Calculated properties

Compound; Space group; Case; Theory; Remark; Result; experiment
Mn₂GeCl₆; P3̄1m; -; HSE06; -; maximum local spin moment 4.571 μ_B; -
KV₂S₂O; P4/mmm; -; LDA; doubtful: differences from other cells or methods may come from unequal k-meshes, smearings or other settings; maximum local spin moment 1.791 μ_B; -
KCrF₂Cl₂; P4/mmm; at the lattice parameters of KTiF₂Cl₂; HSE06; -; maximum local spin moment 2.887 μ_B; -
C₃₀H₁₅IN₉; P1; -; rVV10; -; maximum local spin moment 0.058 μ_B; -
Sr3Fe2PbO9; P-3m1; -; HSE06; -; maximum local spin moment 3.700 μ_B; -
ZnCdMnNbO6; P1; spins ferromagnetic; BLYP+U; -; maximum local spin moment 3.823 μ_B; -
TaV₂MoO₆; R3; -; HSE06; doubtful; maximum local spin moment 2.108 μ_B; -
BaYbFe₄O₇; I4̄; -; PBEsol; 4f moments left out; maximum local spin moment 3.718 μ_B; -
K2NiPbO4; P2/m; -; r²SCAN; -; maximum local spin moment 1.677 μ_B; -
LaV₄Cu₃O₁₂; C2/m; -; PBE+U; -; maximum local spin moment 1.330 μ_B; -
α-oxygen; C2/m; -; rVV10; -; maximum local spin moment 0.645 μ_B; -
CaCoOS; Cmc2₁; -; LDA; -; maximum local spin moment 1.813 μ_B; CaCoOS (P63mc): ordered moment 2.72 μB (for Co, 8 K, neutron powder diffraction)
BaMn₂NP; Cmcm; -; HSE06; "not the ground state; doubtful: the result may owe much to the strain of another method's geometry"; maximum local spin moment 3.221 μ_B; -
Mn₂CoInN; P4/mmm; (001) in-plane biaxial strain of -2%; HSE06; -; maximum local spin moment 3.309 μ_B; -
Ba₃HfMn₂O₉; P3m1; -; r²SCAN; -; maximum local spin moment 2.762 μ_B; -
SO₄; C2/c; -; LDA; -; maximum local spin moment 0.323 μ_B; -
CsK₂MnSe₄; I4̄2m; uud state; AM05; -; "maximum local spin moment 1.837 μ_B; energy relative to the ferromagnetically initialized state -3.597 meV per Mn atom"; -
KNaMnCl₆; P312; -; r²SCAN; -; maximum local spin moment 2.994 μ_B; -
Na2ScTiO4; P2/m; +2.4% biaxial strain in the (001) plane; TASK; -; maximum local spin moment 0.914 μ_B; -
NdOI; P4/nmm; -; rVV10; -; "maximum local spin moment 2.876 μ_B; D(E) averaged from about 0.2 eV below to about 0.2 eV above EF 1.483 states/eV per atom; spin polarization near EF 100 %"; -
Eu4Sb2O; I4/mmm; +1.6% biaxial strain in the (001) plane; HSE06; -; maximum local spin moment 6.733 μ_B; -
CrPt₂In; P4/mmm; (001) in-plane biaxial strain of +1.2%; SCAN; -; maximum local spin moment 3.729 μ_B; -
FeGaO3; P63/mmc; spins up-up-down-down; HSE06; -; "maximum local spin moment 4.257 μ_B; energy referenced to the calculation started from parallel spins -0.166 meV per Fe atom"; FeGaO3 (Pc2_1n, Pna21): ordered moment 4.5 μB (for Fe, Fe2 site)
Sn₂MnSe₃S₃; Cm; +1.5% (001) biaxial strain, out-of-plane dimension fixed; HISS; -; maximum local spin moment 3.932 μ_B; -